Q: What does HSE06 hybrid DFT give for Ba2Ir2CoRhB4 (C222)?
A: The atomic volume is 17.0 Å3/atom.

Q: What does SCAN give for PbSr2 (Fm-3m)?
A: The atomic volume is 43.1 Å3/atom.
Experiment gives PbSr2 (Pnma) a volume of 38.47 Å³/atom (diffraction).

Q: What does HSE06 hybrid DFT give for Cu2Na (Fd-3m)?
A: The atomic volume is 16.1 Å3/atom.

Q: What does WC give for Ta2VC3 (P-3m1)?
A: The atomic volume is 10.3 Å3/atom.